First-principles data

## TlBPAs (space group R3m)
DFT-PBEsol results
cell parameter a: 3.746 Å
unit-cell parameter c: 19.47 Å
calculated density: 6.761 g/cc
avg. NN distance r_NN: 2.149 Å
smallest first-neighbour distance of arsenic: 2.253 Å
longest As–X distance (X = first-shell neighbor): 2.253 Å

## SnO (space group Pmn21), +2.4% biaxial strain in the (010) plane
rVV10 results
cell parameter a: 3.491 Å
unit-cell parameter b: 5.811 Å
unit-cell parameter c: 4.021 Å
calculated density: 5.484 g/cc
avg. NN distance r_NN: 2.156 Å
smallest first-neighbour distance of oxygen: 2.156 Å
observed: unstrained SnO (cubic or tetragonal): density 6.446 g/cm³

## WMoS2Se2 (space group Cm), -1% (100) biaxial strain
PBE+D3(BJ) results
cell parameter a: 25.56 Å
unit-cell parameter b: 3.181 Å
unit-cell parameter c: 5.506 Å
calculated density: 7.614 g/cc
avg. NN distance r_NN: 2.440 Å
smallest first-neighbour distance of molybdenum: 2.398 Å

## HfNbO4 (space group P-4m2), uniaxially strained by +1.2% along [001]
DFT-PBEsol results
cell parameter a: 3.538 Å
unit-cell parameter c: 5.098 Å
calculated density: 8.727 g/cc
avg. NN distance r_NN: 2.043 Å
smallest first-neighbour distance of oxygen: 2.033 Å
longest O–X distance (X = first-shell neighbor): 2.590 Å

## Mo2VReS8 (space group Pmm2), +1% biaxial strain in the (010) plane
PBE+D3(BJ) results
cell parameter a: 3.178 Å
unit-cell parameter b: 11.60 Å
unit-cell parameter c: 5.496 Å
calculated density: 5.619 g/cc
avg. NN distance r_NN: 2.372 Å
smallest first-neighbour distance of sulfur: 2.345 Å

## manganese tetraboride (space group Pnnm), NM calculation
DFT-PBE results
cell parameter a: 4.631 Å
unit-cell parameter b: 5.355 Å
unit-cell parameter c: 2.921 Å
calculated density: 4.502 g/cc
avg. NN distance r_NN: 1.777 Å
observed: MnB4 (C2/m): density 4.45 g/cm³ (X-ray density)

## AgNiAsBr (space group R3m), P = 4.5 GPa
DFT-PBE results
cell parameter a: 3.459 Å
unit-cell parameter c: 21.93 Å
calculated density: 7.045 g/cc
avg. NN distance r_NN: 2.477 Å
smallest first-neighbour distance of nickel: 2.369 Å
longest Ni–X distance (X = first-shell neighbor): 2.541 Å

## double perovskite barium magnesium tungstate (space group Fm-3m)
DFT-PBE results
cell parameter a: 8.175 Å
calculated density: 7.037 g/cc
avg. NN distance r_NN: 2.157 Å
smallest first-neighbour distance of oxygen: 1.950 Å
longest O–X distance (X = first-shell neighbor): 2.137 Å
observed: a = 8.108 Å (diffraction)

## thorium titanate (space group C2/m), uniaxially strained by +1% along [001]
DFT-r2SCAN results
cell parameter a: 9.862 Å
unit-cell parameter b: 3.811 Å
unit-cell parameter c: 7.120 Å
calculated density: 6.033 g/cc
avg. NN distance r_NN: 1.940 Å
smallest first-neighbour distance of thorium: 2.331 Å
observed: ThTi2O6 (brannerite (monoclinic), C2/m): a = 9.814, b = 3.823, c = 7.031 Å (powder, diffraction, on the paper's own axes); unstrained ThTi2O6 (β, brannerite, C2/m): density 6.08 g/cm³ (single crystal, from lattice constants, X-ray)

## matlockite-type bismuth oxyiodide
PBE+D3(BJ) results
cell parameter a: 4.001 Å
unit-cell parameter c: 9.119 Å
calculated density: 8.005 g/cc
avg. NN distance r_NN: 2.692 Å
observed: a = 3.999, c = 9.167 Å (powder XRD), density 7.922 g/cm³

## Ga2Al5As5Sb2 (space group R3m)
DFT-PBEsol results
cell parameter a: 4.102 Å
unit-cell parameter c: 70.33 Å
calculated density: 4.338 g/cc
avg. NN distance r_NN: 2.486 Å

## copper chromium disulfide (space group R3m), +1% (0001) biaxial strain
DFT-PBEsol results
cell parameter a: 3.497 Å
unit-cell parameter c: 18.00 Å
calculated density: 4.695 g/cc
avg. NN distance r_NN: 2.264 Å
smallest first-neighbour distance of sulfur: 2.180 Å
longest S–X distance (X = first-shell neighbor): 2.471 Å
observed: unstrained CuCrS2 (trigonal layered R3m): a = 3.47, c = 18.632 Å (ceramic, 300 K, powder XRD)

## CaMnCO4 (space group Ccc2)
PBE+U results
cell parameter a: 8.721 Å
unit-cell parameter b: 15.82 Å
unit-cell parameter c: 6.092 Å

## cubic silver oxide
DFT-PBEsol results
cell parameter a: 4.703 Å
calculated density: 7.397 g/cc
avg. NN distance r_NN: 2.037 Å
observed: a = 4.74 Å (C3 (cuprite type), diffraction), density 7.22 g/cm³ (cubic, 298 K)

## GdH3O3 (space group P6_3/m)
DFT-PBE results
cell parameter a: 6.415 Å
unit-cell parameter c: 3.621 Å
calculated density: 5.359 g/cc
avg. NN distance r_NN: 1.187 Å
observed: a = 6.3, c = 3.61 Å (hexagonal), density 5.56 g/cm³

## Ni3AgCu2Sn2 (space group Cmmm), +1.6% (100) biaxial strain
DFT-PBE results
cell parameter a: 7.780 Å
unit-cell parameter b: 14.90 Å
unit-cell parameter c: 4.040 Å
calculated density: 9.193 g/cc
avg. NN distance r_NN: 2.637 Å
smallest first-neighbour distance of tin: 2.611 Å